According to DFT (PBEsol), zinc-blende GaAs (No. 216) (+1.5% biaxial strain in the (111) plane) has a cell volume per atom of 23.5 Å^3/atom. Experimentally, unstrained GaAs (F-43m) has a volume of 22.59 Å³/atom (diffraction).
According to PET-OMAD-S (machine-learned potential), GaAlCu<sub>2</sub>Se<sub>4</sub> (No. 82) has an isotropic aggregate V<sub>S</sub> of 2.267 km s⁻¹ and a Debye temperature from elastic constants of 272.5 K.
At the DFT (r2SCAN) level, AgNi2Sn (Fm-3m) shows a DOS within ~0.2 eV of E<sub>F</sub> of 0.531 states/eV per atom and a mean carrier speed at the Fermi energy of 6.583 10⁵ m/s.
At the DFT (PBEsol) level, Sb2GaP2As (I-4m2) shows a formation energy per atom of 0.15 eV/atom.
According to DFT-LDA, TiWC (P3m1) has an in-plane ρλ product of 48.93 10⁻¹⁶ Ω m² and a ρ<sub>0</sub> × λ (∥ c) of 35.01 10⁻¹⁶ Ω m².
According to SCC-DFTB (tight binding), diamond (C) (+1.6% biaxial strain in the (001) plane) has a direction-averaged hole mass m<sub>h</sub> (harmonic mean) of 0.427 m0, an elastic strain energy of 11.21 meV/atom and a mean in-plane stress (negative in compression) of 19.38 GPa. As measured, unstrained C (diamond, Fd-3m) has a hole mass of 0.75 m_e (298 K).
At the SevenNet-l3i5 (machine-learned potential) level, MoWC (No. 119) shows a formation energy per atom of -0.05 eV/atom.
At the HSEsol level, ZnBeS<sub>2</sub> (No. 115) (-1.2% uniaxial strain along [100]) shows a calculated band gap of 3.85 eV.
At the DFT (PBEsol) level, Zn<sub>2</sub>STe (No. 156) (+3% biaxial strain in the (0001) plane, other dimensions held) shows a nearest-neighbor distance averaged over all atoms of 2.440 Å, a shortest Te–X distance (X in the first shell) of 2.606 Å and a distance from tellurium to the furthest atom in its first coordination sphere of 2.658 Å.
According to r2SCAN+rVV10, Na3As-type Li<sub>3</sub>P has a cell volume per atom of 14.5 Å^3/atom. In experiments on Li3P (P63/mmc), the volume is 14.63 Å³/atom (167 K, diffraction).
At the WC level, In3GaP4 (P-43m) shows a CBM effective mass of 0.07 m0.
According to PET-OMAD-S (machine-learned potential), GaInZnSe<sub>4</sub> (No. 82) has a stiffness matrix element C44 of 27.16 GPa, a Γ-point frequency of the computational cell's topmost phonon branch of 243.1 cm^-1, a ZnIn<sub>2</sub>Se<sub>4</sub>–ZnGa<sub>2</sub>Se<sub>4</sub> mixing energy (I-4 endmembers as reference) of 0.107 meV/atom, a ν (Hill average) of 0.257, a longitudinal wave velocity of the polycrystalline aggregate of 3.498 km s⁻¹ and an isotropic aggregate V<sub>S</sub> of 2.000 km s⁻¹.
According to DFT-LDA, Al<sub>2</sub>GaP<sub>3</sub> (No. 119) has a cell volume per atom of 20.1 Å^3/atom.
According to MACE-MPA-0 (machine-learned potential), ZnSe (No. 225) has a formation energy per atom of -0.43 eV/atom. When ZnSe (F-43m) is measured, the formation enthalpy is -163.2 kJ/mol (298 K).
At the PET-OMAD-S (machine-learned potential) level, AgRu<sub>3</sub> (No. 123) shows a stiffness matrix element C44 of 131.6 GPa, a ν (Hill average) of 0.288, a longitudinal wave velocity of the polycrystalline aggregate of 5.709 km s⁻¹, an isotropic aggregate V<sub>S</sub> of 3.117 km s⁻¹ and a Debye temperature from elastic constants of 427.9 K.
According to DFT (r2SCAN), VWC<sub>2</sub> (No. 160) has a ρ<sub>calc</sub> of 8.909 g/cm^3, a nearest-neighbor distance averaged over all atoms of 1.970 Å, a unit-cell edge length a of 3.237 Å, a lattice constant c of 15.95 Å and a mean V-site bond distance (CN = 4) of 1.959 Å.
At the DFT (r2SCAN) level, SnAgPd<sub>2</sub> (No. 187) shows a cell volume per atom of 19.5 Å^3/atom.
According to DFT (r2SCAN), K (No. 229) (at 2 GPa) has an electron-phonon coupling strength λ of 0.056 and an electron mean free path at 300 K of 81.29 nm. Experimentally, K (Im-3m) at ambient pressure has an electron–phonon coupling constant of 0.13 (recommended thermodynamic lambda).
According to optB88-vdW, Pd<sub>2</sub>V (No. 71) has a cell volume per atom of 14.5 Å^3/atom. In the lab, Pd2V (Immm) shows a volume of 14.18 Å³/atom (diffraction).
At the DFT (r2SCAN) level, NiMoWTi (No. 216) shows a resistivity ρ at 300 K of 50.3 μΩ cm.
At the DFT (PBEsol) level, GaInO<sub>3</sub> II (+1.6% uniaxial strain along [0001], other dimensions held) (remark: without LO-TO splitting) shows a highest optical phonon frequency at Γ of 622 cm^-1.
According to PW91, GaYN<sub>2</sub> (No. 115) (-0.75% biaxial strain in the (110) plane) has a calculated E<sub>g</sub> (direct) of 1.669 eV.
According to DFT (PBEsol), AgPN<sub>2</sub> (No. 122) has a ρ<sub>calc</sub> of 6.351 g/cm^3, a nearest-neighbor distance averaged over all atoms of 1.824 Å, a unit-cell edge length a of 4.813 Å, a lattice constant c of 7.534 Å and a mean Ag-site bond distance (CN = 4) of 2.350 Å.
According to DFT-LDA, Al<sub>3</sub>GaAs<sub>4</sub> (No. 115) (remark: doubtful) has a CBM effective mass of 0.32 m0.